Computed values

BiSbTe3, sheet | PBE | theoretical bandgap energy 0.82 eV
AlGa3O6 in Cm, +1.5% biaxial strain in the (001) plane, other dimensions held | HSE06@PBE | theoretical bandgap energy 4.25 eV [expt.: Al0.5Ga1.5O3 (alloy, monoclinic beta, C2/m): band gap = 5.15 eV (film, XPS energy loss onset)]